DFT results

At the DFT (PBEsol) level, rhombohedral Ca3SiO5 [R3m] shows a cell length a of 7.091 Å, a c-axis length of 25.06 Å, a ρ of 3.127 g/cc, a ⟨dNN⟩ of 1.951 Å, a min. Ca–1NN distance of 2.303 Å and a longest center-to-vertex distance in the Ca coordination polyhedron of 2.468 Å. As measured, it has a = 7.057, c = 24.974 Å (R, single crystal) and a density of 3.224 g/cm³ (hexagonal). At the DFT (r2SCAN) level, CrMn2Ni [Fm-3m] shows a cell length a of 6.073 Å, a ρ of 6.542 g/cc and a ⟨dNN⟩ of 2.629 Å. According to hybrid DFT (HSE06), RbCdIrBr4Cl2 [C2] has a cell length a of 6.710 Å, a cell length b of 11.91 Å, a c-axis length of 7.553 Å, a ρ of 4.304 g/cc, a ⟨dNN⟩ of 2.550 Å and an angle β between the conventional lattice vectors a and c of 93.38 °. At the DFT (r2SCAN) level, Pd3Te2 [R32] shows a cell length a of 6.801 Å, a c-axis length of 8.049 Å, a ρ of 8.876 g/cc and a ⟨dNN⟩ of 2.682 Å. In the lab, Pd3Te2 (Rh3Te2 type, Cmcm) shows a density of 9.87 g/cm³ (X-ray density, X-ray diffraction). According to rVV10, Ti2Pt2S3Se5 [Pm] (+1.5% uniaxial strain along [001]) has a cell length a of 6.290 Å, a cell length b of 3.632 Å, a c-axis length of 11.40 Å, a ρ of 6.231 g/cc, a ⟨dNN⟩ of 2.501 Å and a min. S–1NN distance of 2.445 Å. At the DFT (r2SCAN) level, TaW2MoP4 [P3m1] shows a cell length a of 3.253 Å, a c-axis length of 12.88 Å, a ρ of 10.81 g/cc and a ⟨dNN⟩ of 2.466 Å. According to DFT (r2SCAN), Cu2CdSiS4 [Pmn21] (at 10 GPa) has a cell length a of 7.380 Å, a cell length b of 6.180 Å, a c-axis length of 6.075 Å, a ρ of 4.745 g/cc, a ⟨dNN⟩ of 2.169 Å and a min. Cd–1NN distance of 2.457 Å. Experiment gives Cu2CdSiS4 (Pmn21) a = 7.609, b = 6.481, c = 6.249 Å (single crystal, 296 K, single-crystal XRD, on the paper's own axes). Experiment gives Cu2CdSiS4 (orthorhombic, Pmn21) at ambient pressure a density of 4.27 g/cm³ (X-ray density). According to DFT (r2SCAN), SrCaO4 [C2] has a cell length a of 7.021 Å, a cell length b of 3.741 Å, a c-axis length of 7.241 Å, a ρ of 3.802 g/cc, a ⟨dNN⟩ of 1.819 Å and an angle β between the conventional lattice vectors a and c of 118.3 °. According to hybrid DFT (HSE06), MgCd2Zn2S5 [Imm2] (-0.5% biaxial strain in the (001) plane) has a cell length a of 3.965 Å, a cell length b of 3.966 Å, a c-axis length of 28.65 Å, a ρ of 3.981 g/cc, a ⟨dNN⟩ of 2.431 Å and a min. Cd–1NN distance of 2.526 Å. At the DFT (r2SCAN) level, Mg2CdO3 [P-3m1] (at 6 GPa) shows a cell length a of 3.041 Å, a c-axis length of 7.632 Å, a ρ of 5.680 g/cc, a ⟨dNN⟩ of 2.130 Å, a min. Mg–1NN distance of 2.088 Å and a longest center-to-vertex distance in the Mg coordination polyhedron of 2.117 Å. According to DFT (r2SCAN), Sr3CuAg2As3 [R32] (at 2 GPa) has a cell length a of 7.553 Å, a c-axis length of 12.89 Å, a ρ of 6.001 g/cc, a ⟨dNN⟩ of 2.719 Å, a min. Ag–1NN distance of 2.585 Å and a longest center-to-vertex distance in the Ag coordination polyhedron of 2.585 Å. At the DFT (r2SCAN) level, WC-type ZrTe (-1.5% uniaxial strain along [11-20]) shows a cell length a of 3.803 Å, a c-axis length of 3.886 Å, a ρ of 7.538 g/cc, a ⟨dNN⟩ of 2.921 Å, a min. Zr–1NN distance of 2.921 Å and a longest center-to-vertex distance in the Zr coordination polyhedron of 2.930 Å. Experimentally, unstrained ZrTe (P-6m2) has a = 3.764, c = 3.86 Å (295 K, powder X-ray diffraction). At the DFT (r2SCAN) level, SrCu2O2 [I41/amd] (-2% uniaxial strain along [001]) shows a cell length a of 5.517 Å, a c-axis length of 9.646 Å, a ρ of 5.582 g/cc, a ⟨dNN⟩ of 1.948 Å, a min. Cu–1NN distance of 1.832 Å and a longest center-to-vertex distance in the Cu coordination polyhedron of 1.832 Å. Experimentally, unstrained SrCu2O2 (I41/amd) has a = 5.48 Å (single crystal, X-ray diffraction) and a density of 5.51 g/cm³ (single crystal, direct density measurement). According to DFT (r2SCAN), SrMg2Sb2 [P-3m1] has a cell length a of 4.723 Å, a c-axis length of 7.871 Å, a ρ of 4.147 g/cc, a ⟨dNN⟩ of 2.978 Å and a mean nearest-neighbour (NN) distance of strontium for a coordination number of 6 of 3.401 Å. When SrMg2Sb2 (P-3m1) is measured, a = 4.7, c = 7.83 Å (diffraction) and the density is 4.2 g/cm³ (Al2CaSi2 type, X-ray density). At the DFT (r2SCAN) level, FeNiCu2 [I-4m2] shows a cell length a of 3.613 Å, a c-axis length of 6.981 Å, a ρ of 8.806 g/cc and a ⟨dNN⟩ of 2.512 Å. According to DFT (r2SCAN), Sc3Ru2Ga [P4/mmm] has a cell length a of 3.259 Å, a c-axis length of 9.683 Å, a ρ of 6.568 g/cc, a ⟨dNN⟩ of 2.770 Å and a mean nearest-neighbour (NN) distance of scandium for a coordination number of 14 of 3.001 Å. According to hybrid DFT (HSE06), AlB2N3 [P-4m2] has a cell length a of 2.699 Å, a c-axis length of 11.84 Å, a ρ of 3.489 g/cc, a ⟨dNN⟩ of 1.657 Å, a min. Al–1NN distance of 1.808 Å and a longest center-to-vertex distance in the Al coordination polyhedron of 1.819 Å. According to DFT (r2SCAN), MgHgTe2 [P3m1] (at 1 GPa) has a cell length a of 4.579 Å, a c-axis length of 7.454 Å, a ρ of 5.891 g/cc, a ⟨dNN⟩ of 2.791 Å, a min. Hg–1NN distance of 2.823 Å and a longest center-to-vertex distance in the Hg coordination polyhedron of 2.831 Å. At the DFT (r2SCAN) level, AgAlSe2 [P-4m2] (+1.5% biaxial strain in the (001) plane) shows a cell length a of 3.997 Å, a c-axis length of 6.214 Å, a ρ of 4.896 g/cc, a ⟨dNN⟩ of 2.479 Å, a min. Al–1NN distance of 2.423 Å and a longest center-to-vertex distance in the Al coordination polyhedron of 2.423 Å. When unstrained AgAlSe2 (chalcopyrite, I-42d) is measured, the density is 5.07 g/cm³ (X-ray). According to HSE06+D3, SiHF3 [Cmc21] (at 1.5 GPa) has a cell length a of 5.579 Å, a cell length b of 5.827 Å, a c-axis length of 8.032 Å, a ρ of 2.190 g/cc, a ⟨dNN⟩ of 1.526 Å and a min. H–1NN distance of 1.447 Å. At the DFT (r2SCAN) level, V3Au2 [I4/mmm] shows a cell length a of 3.071 Å, a c-axis length of 15.74 Å, a ρ of 12.23 g/cc and a ⟨dNN⟩ of 2.616 Å. At the DFT (r2SCAN) level, In2Ga2Sb3As [P3m1] (-3% biaxial strain in the (0001) plane) shows a cell length a of 4.265 Å, a c-axis length of 14.77 Å, a ρ of 5.775 g/cc, a ⟨dNN⟩ of 2.632 Å, a min. Sb–1NN distance of 2.628 Å and a longest center-to-vertex distance in the Sb coordination polyhedron of 2.819 Å. At the DFT (r2SCAN) level, VNi3 [Fmmm] shows a cell length a of 4.935 Å, a cell length b of 4.936 Å, a c-axis length of 7.129 Å, a ρ of 8.682 g/cc, a ⟨dNN⟩ of 2.467 Å and a mean nearest-neighbour (NN) distance of vanadium for a coordination number of 12 of 2.486 Å. At the DFT (r2SCAN) level, ZrIn2Ga [I4/mmm] (at 1 GPa) shows a cell length a of 4.093 Å, a c-axis length of 9.746 Å, a ρ of 7.944 g/cc, a ⟨dNN⟩ of 2.894 Å, a min. Ga–1NN distance of 2.894 Å and a longest center-to-vertex distance in the Ga coordination polyhedron of 3.182 Å.